Simulation summary

La₁₀OSe₁₄ in I4₁/acd, #142 was studied in GGA-PBE, where its lattice constant a equals 16.005 Å. When La10OSe14 (I41/acd) is measured, a = 15.888, c = 21.014 Å (153 K, diffraction).
SmPd2Al3 in P6/mmm was studied in rev-vdW-DF2, where its volume equals 17.8 Å³/atom. When SmPd2Al3 (P6/mmm) is measured, the volume is 17.76 Å³/atom (diffraction).
Within HSE, BaGa₄Se₇ in Pc, #7 (using the r2SCAN-rVV10 relaxed structure) is found to have a calculated least direct gap of 2.61 eV. In experiments on BaGa4Se7 (Pc), the band gap is 2.64 eV.
KO₃V in Pbcm, #57 was studied in DFT-LDA, where its calculated least direct gap equals 3.06 eV. When it is measured, the band gap is 3.1 eV (powder, 295 K, diffuse reflectance).
Within r²SCAN+D3, CuLa₃O₂S₃ in Pnma, #62 is found to have an energy of formation of -2.72 eV/atom.
Sr2PbO4-type Cd₂O₄Sn was studied in optB88-vdW, where its lattice constant a equals 5.630 Å, its lattice constant b equals 10.027 Å and its lattice constant c equals 3.228 Å. In experiments on Cd2O4Sn (Pbam), a = 5.546, b = 9.888, c = 3.193 Å (diffraction, on the paper's own axes).
B₃Cr₅ in I4/mcm, #140 was studied in vdW-DF-cx, where its volume equals 9.0 Å³/atom. In the lab, B3Cr5 (I4/mcm) shows a volume of 9.18 Å³/atom (diffraction).
olivine-type Cd2GeO4 in Pnma was studied in r²SCAN0, where its lattice constant a equals 11.114 Å, its lattice constant b equals 6.556 Å and its lattice constant c equals 5.186 Å. In the lab, it shows a = 11.12, b = 6.57, c = 5.19 Å (diffraction, on the paper's own axes).
RTP (O₅PRbTi) was studied in revTPSS, where its energy of formation equals -2.63 eV/atom.
klockmannite CuSe was studied in HSEsol, where its volume equals 19.5 Å³/atom. Experimentally, CuSe (P63/mmc) has a volume of 19.31 Å³/atom (diffraction).
Within r²SCAN+rVV10, cubic O₇P₂Si in Pa3̄, #205 is found to have a lattice constant a of 7.637 Å. When it is measured, a = 7.475 Å (cubic).
Within optB88-vdW, BrCuSe₃ in Pmna, #53 is found to have an energy of formation of -0.14 eV/atom.
Within vdW-DF3-opt2, rocksalt SY is found to have a bulk modulus of 103 GPa. Measurements on SY (Fm-3m) find a bulk modulus of 96.95 GPa (single crystal, from ultrasonic single-crystal elastic constants).
Ag2Nb(S2)(P2S6) in Pnma was studied in RPBE (remark: it relaxed far from the starting structure), where its energy of formation equals -0.35 eV/atom.
Within PBE+D3, cubic GaMo₄S₈ is found to have a net moment of 0.08 μB/atom.
Ba3Bi2TeO9 in P-3c1 was studied in HSE06+D3, where its volume equals 15.9 Å³/atom. Experiment gives it a volume of 16.41 Å³/atom (diffraction).
Within GGA-PBEsol, monoclinic GeP is found to have a lattice constant a of 14.393 Å, a lattice constant b of 3.675 Å, a lattice constant c of 8.977 Å and a cell angle β of 97.34 degrees. In the lab, GeP (C2/m) shows a = 15.14, b = 3.638, c = 9.19 Å (on the paper's own axes).
triclinic CuO₄W in P1̄, #2 was studied in r²SCANh, where its volume equals 11.1 Å³/atom. As measured, it has a volume of 11.02 Å³/atom (diffraction).
BaF₄Mg in Cmc2₁, #36 was studied in RPBE, where its lattice constant a equals 4.204 Å, its lattice constant b equals 15.344 Å and its lattice constant c equals 6.009 Å. In experiments on it, a = 4.121, b = 14.488, c = 5.815 Å (150 K, diffraction, on the paper's own axes).
Within LAK, Ga₅O₁₂Y₃ in Ia3̄d, #230 is found to have an isotropic shear modulus of 92.6 GPa, an isotropic Young's modulus of 235 GPa, an isotropic Poisson's ratio of 0.269, an elastic constant C11 of 284 GPa, an elastic constant C12 of 113 GPa and an elastic constant C13 of 113 GPa. Experimentally, Ga5O12Y3 (Ia-3d) has a shear modulus of 92 GPa (garnet, single crystal, average from measured elastic constants, Brillouin scattering), a Young's modulus of 235 GPa (garnet, single crystal, average from measured elastic constants, Brillouin scattering), a Poisson's ratio of 0.28 (garnet, single crystal, average from measured elastic constants, Brillouin scattering), a C11 of 290.3 GPa (garnet, single crystal, 300 K) and a C12 of 117.3 GPa (ultrasonic velocities).
Within LAK, NaS₂Yb in R3̄m, #166 is found to have a volume of 22.2 Å³/atom. In the lab, it shows a volume of 21.68 Å³/atom (293 K, diffraction).
Within rev-vdW-DF2, CrB-type SiY in Cmcm, #63 is found to have an energy of formation of -0.89 eV/atom. Experiment gives it a formation enthalpy of -135 kJ/mol (298 K).
AlFe₃ in Fm3̄m, #225 was studied in revTPSS, where its energy of formation equals -0.16 eV/atom. Experimentally, AlFe3 (Fm-3m) has a formation enthalpy of -78 kJ/mol (assessed experimental data).
Al₅O₁₂Y₃ garnet was studied in vdW-DF2, where its bulk modulus equals 162 GPa. As measured, Al5O12Y3 (Ia-3d) has a bulk modulus of 180 GPa.